Calculations on Pt₄PdNi₃Si₈ in Pm with MACE-MPA-0 (machine-learned potential) yield a bulk modulus of 163 GPa.
Calculations on AgAu₂Sn in F-43m with revPBE (remark: doubtful) yield an electronic DOS in a window of about ±0.2 eV centered on the Fermi energy of 0.265 states/eV per atom.
With MACE-MPA-0 (machine-learned potential), we obtain for MgCd₂ZnO₄ in Pmmm a formation energy of -1.53 eV per atom.
Calculations on Na₂S (sodium sulfide) in Fm-3m with LDA yield an average volume per atom of 21.7 Å^3/atom. Experimentally, it has a volume of 23.39 Å³/atom (diffraction).
With CHGNet 0.3.0+D3(BJ) (machine-learned potential), we obtain for stannite Cu₂CdSnTe₄ an average volume per atom of 29.7 Å^3/atom.
Calculations on W₃SnSe₅Te₃ in Pm (uniaxial [010] strain of -4.5%) with PBE+D3(BJ) yield a longest W bond length in the first coordination shell of 2.775 Å and a mean transverse normal strain of 0.927 %.
Calculations on TaPt₃ in Pmmn (-2% equibiaxial strain in (001)) with EAM (force field) yield an average volume per atom of 16.0 Å^3/atom. Experimentally, unstrained TaPt3 (Pmmn) has a volume of 15.39 Å³/atom (diffraction).
With CHGNet 0.3.0 (machine-learned potential), we obtain for Ta₂O₅ (tantalum pentoxide) in Pmmn (-1% equibiaxial strain in (001)) a strain energy of 4.165 meV/atom and an average of the two in-plane principal stresses (tension taken as positive) of -4.212 GPa.
With PBE+U, we obtain for LiLaMn₂F₈ in I422 a highest spin moment of any atom of 4.690 μB.
With LDA, we obtain for MgSnO₂ in P4mm (at a pressure of 6 GPa) a directional harmonic mean hole mass ⟨1/mh*⟩⁻¹ of 0.545 mₑ.
Calculations on In2NAs in P3m1 (+0.5% biaxial strain in the (0001) plane) with GGA-PBE yield an average volume per atom of 22.4 Å^3/atom.
Calculations on kieserite-type MgH₂SeO₅ in C2/c (uniaxial [010] strain of +3%) with PET-OMat-S (machine-learned potential) yield a strain energy of 1.857 meV/atom and a uniaxial stress (tension positive) of 1.746 GPa.
With revPBE, we obtain for BiSbSe₃ in Cc (+2% equibiaxial strain in (100)) a calculated direct gap Eg,dir of 1.000 eV.
Calculations on AgVW₂O₈ in C2/c with PBE+U yield a magnetic moment of 0.17 μ_B/atom.
With HSE, we obtain for HAsTe3 in R-3 a calculated electronic band gap of 0.00 eV.
With GGA-PBEsol, we obtain for a 2D sheet of GeSb₂SeTe₃ (remark: doubtful) an ionization potential of 4.51 eV.
Calculations on rock-salt cesium chloride in Fm-3m with LDA yield an average volume per atom of 38.0 Å^3/atom. Experimentally, it has a volume of 43.24 Å³/atom (diffraction).
With LDA, we obtain for ordered Ge₀.₅Si₀.₅O₂ in C2 (-1% equibiaxial strain in (001)) a calculated direct gap Eg,dir of 4.280 eV.
Calculations on Pd (palladium) with GGA-PBEsol yield a lattice parameter a of 3.878 Å, a ρ_calc of 12.12 g/cm3 and an average nearest-neighbor distance ⟨dNN⟩ of 2.742 Å. In experiments on Pd (Fm-3m), a = 3.89 Å (cubic) and the density is 12.02 g/cm³ (wrought metal).
Calculations on LiBGeO₄ in I-4 (-1.2% equibiaxial strain in (001)) with GGA-PBEsol yield a strain energy of 1.173 meV/atom and an average of the two in-plane principal stresses (tension taken as positive) of -1.567 GPa.
With MACE-MPA-0 (machine-learned potential), we obtain for HfTiSn₂O₈ in I-42m an average volume per atom of 11.4 Å^3/atom.
Calculations on TiAl (titanium aluminide) in P4/mmm (keeping the MnAl lattice) with GGA-PBEsol yield an average nearest-neighbor distance ⟨dNN⟩ of 2.582 Å and a Ti-site bond length averaged over the 12 nearest neighbours of 2.634 Å.
With optB88-vdW, we obtain for a sheet of Mo2SeTe3 (+1% uniaxial strain in its plane, at right angles to a shortest lattice vector, other dimensions held) a calculated electronic band gap of 1.21 eV.
Calculations on L10 AuCu in P4/mmm (at a pressure of 3 GPa) with GGA-PBE yield a volume change of -2.012 %.
With GGA-PBE, we obtain for WO3 in P1 a lattice parameter a of 7.379 Å, a length of lattice vector b of 7.731 Å, a c-axis lattice parameter of 8.073 Å, a ρ_calc of 5.952 g/cm3, an average nearest-neighbor distance ⟨dNN⟩ of 1.810 Å and a min. NN distance for W of 1.701 Å. In the lab, WO3 (monoclinic, P21/c) shows a density of 7.2 g/cm³.
Calculations on Na₂Ta₂P₃Cl₃ in Amm2 with LDA yield a calculated electronic band gap of 0.00 eV.
With RPBE, we obtain for BaCaHfTiO₆ in F-43m a directional harmonic mean hole mass ⟨1/mh*⟩⁻¹ of 1.242 mₑ.
Calculations on ScPb₂TaO₆ in Pmm2 (+2% equibiaxial strain in (001)) with LDA yield a directional harmonic mean hole mass ⟨1/mh*⟩⁻¹ of 0.693 mₑ.
Calculations on Pt₃S₄Se₂ in P-3m1 (+3% biaxial strain in (0001), no Poisson relaxation) with LDA (remark: doubtful: it includes the strain energy of another functional's geometry) yield a strain energy of 75.91 meV/atom.
With GGA-PBE, we obtain for SnSi₂CGe₂ in P3m1 an average volume per atom of 20.1 Å^3/atom.
Calculations on MgZnB₄C₄ in P2/m with SevenNet-0 (machine-learned potential) yield a formation energy of -0.08 eV per atom.
Calculations on CdHgBr₂I₂ in P-4m2 (uniaxial [110] strain of -1%) with PBE+D3(BJ) yield a lattice parameter a of 4.307 Å, a c-axis lattice parameter of 11.86 Å, a ρ_calc of 5.484 g/cm3, an average nearest-neighbor distance ⟨dNN⟩ of 2.741 Å, a minimum first-shell distance around Cd of 2.803 Å and a longest Cd bond length in the first coordination shell of 2.803 Å.